First-principles data

r2SCAN gives GaSb a unit cell dimension a of 6.132 angstrom, a ρ of 5.515 g/cm3, a mean nearest-neighbour distance of 2.655 angstrom and a closest interatomic contact involving gallium of 2.655 angstrom. When GaSb (F-43m) is measured, a = 6.095 Å (298 K) and the density is 5.6137 g/cm³ (single crystal, 298 K).
r2SCAN gives MoO3 (P63) a unit cell dimension a of 4.936 angstrom, a cell parameter along the c axis of 4.629 angstrom, a ρ of 4.894 g/cm3 and a mean nearest-neighbour distance of 1.758 angstrom. In the lab, MoO3 (rhombic, Pnma) shows a density of 4.7 g/cm³.
r2SCAN predicts that NbGaO4 (F-43m) has a unit cell dimension a of 8.431 angstrom, a ρ of 2.512 g/cm3, a mean nearest-neighbour distance of 1.820 angstrom, a minimum first-shell coordination distance d_min of Nb of 1.834 angstrom and a maximum first-shell Nb–neighbour separation r_max of 1.834 angstrom.
PBEsol predicts that AlPtLa2 (Amm2) has a unit cell dimension a of 4.239 angstrom, a b of 4.600 angstrom, a cell parameter along the c axis of 10.63 angstrom, a ρ of 8.008 g/cm3 and a mean nearest-neighbour distance of 2.797 angstrom.
r2SCAN gives Ca3STe2 (P-3m1) a unit cell dimension a of 4.340 angstrom, a cell parameter along the c axis of 10.71 angstrom, a ρ of 3.875 g/cm3 and a mean nearest-neighbour distance of 3.046 angstrom.
rVV10 gives SeOF2 (P1) (at 1 GPa) a unit cell dimension a of 3.683 angstrom, a b of 4.392 angstrom, a cell parameter along the c axis of 4.676 angstrom, a ρ of 3.532 g/cm3, a mean nearest-neighbour distance of 1.721 angstrom and a minimum first-shell coordination distance d_min of O of 1.618 angstrom.
r2SCAN predicts that PbSn3Rh2 (Fmm2) (at 3 GPa) has a unit cell dimension a of 5.726 angstrom, a b of 9.201 angstrom, a cell parameter along the c axis of 9.032 angstrom, a ρ of 10.73 g/cm3, a mean nearest-neighbour distance of 2.786 angstrom and a minimum first-shell coordination distance d_min of Sn of 2.769 angstrom.
HSE06 predicts that ordered Cs0.5Rb1.5S (P-4m2) has a unit cell dimension a of 5.577 angstrom, a cell parameter along the c axis of 7.887 angstrom, a ρ of 3.069 g/cm3 and a mean nearest-neighbour distance of 3.405 angstrom.
r2SCAN predicts that Al2ZnSe4 (P-42m) (+1.5% uniaxial strain along [110]) has a unit cell dimension a of 5.493 angstrom, a cell parameter along the c axis of 5.595 angstrom, a ρ of 4.282 g/cm3, a mean nearest-neighbour distance of 2.421 angstrom, a minimum first-shell coordination distance d_min of Zn of 2.461 angstrom and a maximum first-shell Zn–neighbour separation r_max of 2.464 angstrom. When unstrained Al2ZnSe4 (I-4) is measured, the density is 4.37 g/cm³ (direct experimental density, not x-ray).
r2SCAN predicts that La5YAu4Zn2 (I4mm) has a unit cell dimension a of 5.292 angstrom, a cell parameter along the c axis of 22.34 angstrom, a ρ of 9.036 g/cm3 and a mean nearest-neighbour distance of 3.183 angstrom.
PBEsol predicts that Zn2AgZr3 (P4/mmm) (remark: doubtful: the cells may differ in a second way, such as a distortion that only some of them made, so their differences needn't come from the stated change) has a unit cell dimension a of 3.086 angstrom, a cell parameter along the c axis of 11.51 angstrom and a mean nearest-neighbour distance of 2.877 angstrom.
r2SCAN gives ordered AlP0.5As0.5 (P-4m2) (+1.2% uniaxial strain along [001]) a unit cell dimension a of 3.925 angstrom, a cell parameter along the c axis of 5.640 angstrom, a ρ of 3.054 g/cm3, a mean nearest-neighbour distance of 2.403 angstrom, a minimum first-shell coordination distance d_min of As of 2.444 angstrom and a maximum first-shell As–neighbour separation r_max of 2.444 angstrom.
r2SCAN gives CaAl2Si2O8 (P-3) a unit cell dimension a of 5.110 angstrom, a cell parameter along the c axis of 7.363 angstrom, a ρ of 2.774 g/cm3, a mean nearest-neighbour distance of 1.693 angstrom and a mean bond length at the Si site for 4-fold coordination of 1.626 angstrom. In experiments on CaAl2Si2O8 (anorthite, P-1), the density is 2.8 g/cm³.
HSE06 predicts that BiAgF4 (I41/amd) (+2.4% biaxial strain in the (001) plane) has a unit cell dimension a of 5.906 angstrom, a cell parameter along the c axis of 10.97 angstrom, a ρ of 6.821 g/cm3, a mean nearest-neighbour distance of 2.429 angstrom, a minimum first-shell coordination distance d_min of F of 2.392 angstrom and a maximum first-shell F–neighbour separation r_max of 2.953 angstrom.
r2SCAN gives MnP-type NiSi (Pnma) (+4.5% biaxial strain in the (001) plane) a unit cell dimension a of 5.352 angstrom, a b of 3.493 angstrom, a cell parameter along the c axis of 5.319 angstrom, a ρ of 5.796 g/cm3, a mean nearest-neighbour distance of 2.294 angstrom and a minimum first-shell coordination distance d_min of Si of 2.294 angstrom. When NiSi (Pnma) is measured, a = 5.173, b = 3.338, c = 5.605 Å (diffraction, on the paper's own axes). When unstrained NiSi (B31 (MnP type), Pnma) is measured, the density is 5.86 g/cm³.
r2SCAN gives BaSrLa4Zn2O10 (I422) a unit cell dimension a of 6.871 angstrom, a cell parameter along the c axis of 11.50 angstrom, a ρ of 6.552 g/cm3 and a mean nearest-neighbour distance of 2.201 angstrom.